Simulation summary

We ran DFT-r2SCAN on sinoite (disilicon dinitride oxide) and found that its lattice parameter along the a axis is 8.888 Å, its b-axis length is 5.502 Å, its c-axis length is 4.856 Å, its ρ is 2.803 g/cm3, its mean nearest-neighbour distance is 1.663 Å and its shortest interatomic distance is 1.625 Å. In experiments on it, a = 8.871, b = 5.491, c = 4.85 Å (diffraction, on the paper's own axes) and the density is 2.84 g/cm³ (sinoite).

When Sb substituting for Ti (site 1 of 2) in BaSr2Ti3O9 in P-3m1 (1 in 9) is calculated with DFT (LDA) (remark: doubtful), the net magnetic moment of the simulation cell (spin only) is 0.004 Bohr magnetons and the largest atomic spin magnetic moment is 0.001 Bohr magnetons.

When ordered AlP0.75As0.25 in Cm is calculated with PBE+D3(BJ), the calculated band-gap energy is 1.46 eV.

We ran DFT-PBEsol on the (100) surface of silver tin telluride (Ag2SnTe3) in Imm2 (4.6 Å film) and found that its surface energy is 0.27 J/m².

We ran PBE+D3(BJ) on a sheet of NbTaO4 in Cm (1 layer) and found that its E_vac − E_F is 6.86 eV.

When a neutral In-on-P antisite (site 2 of 4) in InGa4P4Sb in Cm (30-atom cell) is calculated with DFT-PBE, the calculated energy gap between occupied and unoccupied states is 0.000 eV.

When a freestanding sheet of hafnium titanium tin sulfide (Hf2TiSnS8) in Cm (2 layers) is calculated with PBE+D3(BJ) (remark: doubtful), the EA is 5.72 eV.

When SiTiN2 (11-20) in R-3m (8.3 Å film) is calculated with MS2 (remark: doubtful: it includes the strain energy of another functional's geometry), the surface energy is 2.47 J/m².

We ran DFT-PBEsol on SnSi2Ge3 (010) in Imm2 (6.1 Å film, hydrogen-capped) and found that its EA is 3.35 eV.

We ran HSE03 on ordered GeS0.5Te0.5 (010) in Cm (17.9 Å film) and found that its valence band maximum below the vacuum level is 4.81 eV.

When fluorite cadmium fluoride (111) in Fm-3m (9.5 Å film) is calculated with DFT-PBE, the mean nearest-neighbour distance is 2.374 Å, the slab thickness d between the centres of the outermost atoms is 7.934 Å and the shortest interatomic distance is 2.373 Å.

We ran PET-OMat-S (machine-learned potential) on Ag in R-3m and found that its mean atomic volume is 17.8 Å3/atom. As measured, Ag (Fm-3m) has a volume of 17.06 Å³/atom (diffraction).

When ordered W0.5Mo0.5SeTe in P-6m2 is calculated with r2SCAN+rVV10, the compression modulus is 45 GPa.

We ran DFT (LDA) on the neutral zirconium vacancy (V(Zr)) in rutile-type zirconia (24-atom cell) and found that its net magnetic moment of the simulation cell (spin only) is 4 Bohr magnetons and its largest atomic spin magnetic moment is 0.692 Bohr magnetons.

When a neutral single vacancy (V(Ru)) in ruthenium (36-atom cell) is calculated with DFT-PBE, the near-Fermi-level density of states (DOS, window half-width ≈ 0.4 eV) is 0.839 states/eV per atom.

When Nb3WS4Se4 in Cm is calculated with DFT-PBE (remark: doubtful: it includes the strain energy of another functional's geometry), the ΔH_mix relative to WSSe (Cm) and NbSSe (Cm) is 11.38 meV atom⁻¹.

We ran DFT-PBEsol on rhodium aluminide in R-3m (remark: doubtful) and found that its near-Fermi-level density of states (DOS, window half-width ≈ 0.4 eV) is 0.299 states/eV per atom.

We ran LDA (VWN) on ordered Na1.25Li0.75O in P-43m (remark: doubtful) and found that its hole effective mass (harmonic mean over directions) is 1.466 m_e.

When ordered ZnS0.8Te0.2 (100) in I-4m2 (3.9 Å film) is calculated with PET-OMat-S (machine-learned potential), the surface energy is 0.25 J/m².

We ran DFT-r2SCAN on silicon substituting for aluminum (Si(Al)) in GaAlNP in R3m (1 in 7) and found that its energy of substitution is 2.42 eV.

We ran PBE+D3(BJ) on a freestanding sheet of ordered Hf0.5Zr0.5Se1.5Te0.5 in Pm (1 layer) and found that its mean nearest-neighbour distance is 2.705 Å, its vertical distance between the top and bottom atoms is 3.466 Å, its lattice parameter along the a axis is 3.767 Å and its b-axis length is 6.556 Å.

We ran SCAN on a neutral B interstitial in Cr2S3 in R-3 (30-atom cell, Cr-rich) (remark: doubtful: it includes the strain energy of another functional's geometry) and found that its E_form is 3.14 eV.

We ran DFT-PBEsol on rock-salt YN in Fm-3m (remark: doubtful: the gap is so narrow that the bands may be crossed or inverted) and found that its calculated minimum direct band gap is 0.442 eV. When it is measured, the smallest direct gap is 1.45 eV (powder, optical absorption edge).

We ran DFT-PBE on scandium zirconium nitride (ScZr3N) in Cmcm and found that its mean atomic volume is 19.4 Å3/atom.

We ran MACE-MPA-0 (machine-learned potential) on a neutral silicon antisite on the tin site (Si(Sn)) (site 2 of 2) in ordered Sn0.5Ge0.25Si0.25O2 in Cmm2 (24-atom cell, from the pure elements) and found that its E_form is -1.74 eV.

When Ga2CO (11-20) in P3m1 (8.3 Å film) is calculated with PW91 (remark: doubtful), the E_vac − E_F is 4.91 eV.

When iron diantimonide (001) in Pnnm (6.2 Å film) is calculated with MACE-MPA-0 (machine-learned potential), the surface energy is 0.94 J/m².

When gallium substituting for aluminum (Ga(Al)) (next to 1 As and 3 P) in ordered AlP0.5As0.5 in Cm (under -3.6% of biaxial strain in the (11-20) plane ({110} on the underlying cubic axes), 1 in 18) is calculated with HSE06@PBE, the calculated largest spacing between adjacent energy levels near the Fermi level is 1.444 eV and the calculated energy gap between occupied and unoccupied states is 1.444 eV.

We ran DFT-r2SCAN on the (11-20) surface of Li2F in P-3m1 (5.8 Å film) (remark: doubtful: it includes the strain energy of another functional's geometry) and found that its surface energy is 0.48 J/m².

We ran DFT-PBEsol on the (010) surface of titanium cobalt silicide (TiCoSi) in Pnma (5.5 Å film) and found that its mean nearest-neighbour distance is 2.349 Å, its slab thickness d between the centres of the outermost atoms is 3.894 Å and its shortest interatomic distance is 2.279 Å.

We ran DFT-PBE on Li2PtOsO6 in R-3 and found that its lattice parameter along the a axis is 5.138 Å and its c-axis length is 13.35 Å.

We ran PBE+D3(BJ) on tin substituting for indium (Sn(In)) in LiInBr2I2 in P2/m (1 in 4) and found that its energy of substitution is 0.63 eV.